| Formula | Space group | System | Theory | Remark | Result | expt. |
|---|---|---|---|---|---|---|
| L12 Ir3Ta | Pm-3m | (221) face | PBE | - | surface energy 2.97 J/m² | - |
| Cu3Ni2La | P6/mmm | - | r2SCAN | - | formation energy -0.20 eV per atom | formation enthalpy = -107.5 kJ/mol (298 K) |
| InBeF3 | Pnma | - | r2SCAN+rVV10 | - | bulk modulus 20 GPa; shear modulus 12 GPa; Young's modulus 29 GPa | - |
| LiKSiF6 | P63mc | - | r2SCAN | - | density 2.71 g/cm³; cohesive energy 4.74 eV/atom | - |
| ZnBa2P2 | Ibam | - | r2SCAN+rVV10 | - | volume 28.2 Å³ per atom | - |
| GaN: GaN with 2 Mg, 1 O and 2 H added, and 2 Ga and 1 N removed, in charge state −1, structure 434a8d | - | - | Our DFT code (PBEsol) | - | energy from the start -2.52 eV | - |
| gallium-doped germanium grown at 900 °C with a dopant concentration of 10^20 cm⁻³ | - | - | Our DFT code (r2SCAN) | - | log10 of the holes per cm³ 20.00; acceptor level 0.00847 eV; supersaturation -0.715 eV | - |
| Au2IBr | Cmme | - | HSE06 | - | computed least direct gap 2.25 eV | - |
| IrCr | Pmma | (011) face, ISPIN = 1 | PBE | - | work function 4.78 eV | - |
| cadmium orthogermanate (Cd2GeO4) | Fddd | - | r2SCAN | - | mean surface energy of the equilibrium shape 0.79 J/m²; share of the equilibrium shape on its main form of face 71 %; flatness of the equilibrium shape 1.24; elongation of the equilibrium shape 1.06; sphericity of the equilibrium shape 0.89; formation energy of a 5 nm particle -1.473 eV per atom | - |
| lithium metaaluminate (LiAlO2) | P-3m1 | neutral Al vacancy, Al-rich | r2SCAN | - | formation energy 11.93 eV | - |
| Al3AuLa | I4mm | - | PBE | - | magnetic moment 0.00 μB per atom | - |
| HgSb2O6 | P-31m | - | r2SCAN | - | volume 13.3 Å³ per atom | - |
| Sn2OS | P4/nmm | - | HSE06+D3 | - | volume 20.7 Å³ per atom | - |
| HgKSbS3 | C2/c | - | r2SCAN+rVV10 | - | magnetic moment 0.00 μB per atom | - |
| GaSb doped to 10^19.83 cm⁻³ with cadmium and grown at 450 °C with the anion chemical potential a fraction 0.45 of the way from the anion-poor to the anion-rich limit | - | - | VASP (PBEsol with hybrid band edges) | - | log10 of the holes per cm³ 19.83; log10 of the compensating charge per cm³ 16.17; supersaturation 0.201 eV | - |
| PbRe47 | P-62m | - | r2SCAN | - | density 20.88 g/cm³; energy above competing phases 62 meV/atom; states at Fermi level 0.77 per eV per atom | - |
| aluminum-doped 4H-SiC with a doping concentration of 10^20.05 cm⁻³, grown at 2100 °C and anion share 1 | - | - | VASP (PBEsol) | - | log10 of the holes per cm³ 19.48; acceptor level 0.160 eV; supersaturation -0.564 eV | - |
| GaSb doped to 10^18.87 cm⁻³ with zinc and grown at 400 °C with the anion chemical potential a fraction 0.6 of the way from the anion-poor to the anion-rich limit | - | - | HSE (33% exact exchange) defect energies in mass action | an upper limit | log10 of the compensating charge per cm³ 12 | - |
| GaAs doped to 10^19 cm⁻³ with beryllium and grown at 600 °C with the anion chemical potential a fraction 0.5 of the way from the anion-poor to the anion-rich limit | - | - | VASP (PBEsol with hybrid band edges) | in holes, at the solubility limit | log10 of the doping limit per cm³ 19.54 | - |
| cubic perovskite BZO | - | - | a hybrid's calculation of manganese's light (HSE06 ΔSCF on r2SCAN+U's structure, scaled to measurement) | - | energy of Mn⁴⁺'s ²E line 1.85 eV | - |
| HfO2: monoclinic HfO2 with 3 C and 1 Ti added, and 1 Hf and 1 O removed, in charge state +2, structure 82ce7a | - | - | Our DFT code (PBEsol) | - | energy from the start -0.90 eV | - |
| PaBO4 | I41/amd | - | DD-r2SCANH with spin-orbit coupling | - | computed band gap 4.78 eV | - |
| ilmenite-type MgNaCl3 | - | - | r2SCAN+rVV10 | - | magnetic moment 0.00 μB per atom | - |
| ScGeAsO6 | P312 | - | a learned potential, on a structure that the potential relaxed and DFT didn't | - | volume by a learned potential, on a structure that it relaxed and DFT didn't 10.08 Å³ per atom; formation energy by a learned potential, on a structure that it relaxed and DFT didn't -2.397 eV per atom; energy above rivals by a learned potential, on a structure that it relaxed and DFT didn't 20 meV per atom | - |
| Al2O3: α-Al2O3 with 4 N added and 2 O removed, in charge state −2, structure f4a38b | - | - | Our DFT code (PBEsol) | - | energy from the start -2.46 eV | - |
| B33 NiHf | - | - | r2SCAN | - | formation energy -0.50 eV per atom | formation enthalpy = -96.6 kJ/mol, or -0.5006 eV/atom (298 K, direct synthesis calorimetry) |
| Al2Cu2SeS3 | Pm | - | r2SCAN+rVV10 | - | density 3.90 g/cm³; energy above competing phases 16 meV/atom; cohesive energy 4.36 eV/atom | - |
| ThSiO4 | I41/amd | - | r2SCAN | - | formation energy -3.63 eV per atom | formation enthalpy = -2118 kJ/mol, or -3.658 eV per atom (by oxide melt solution calorimetry) |
| witherite (barium carbonate) | - | - | r2SCAN+rVV10 | - | formation energy -2.50 eV per atom | formation enthalpy = -1216.3 kJ/mol (witherite, 298 K) |
| 1e15 cm⁻³ doped GaAs of thickness 0.95 µm | - | - | PBEsol | - | energy above the binaries 0.0 meV per atom | - |
| Si: silicon with 2 Si removed, in charge state −1, structure e5daef | - | - | Our DFT code (PBEsol) | - | energy from the start -1.29 eV | - |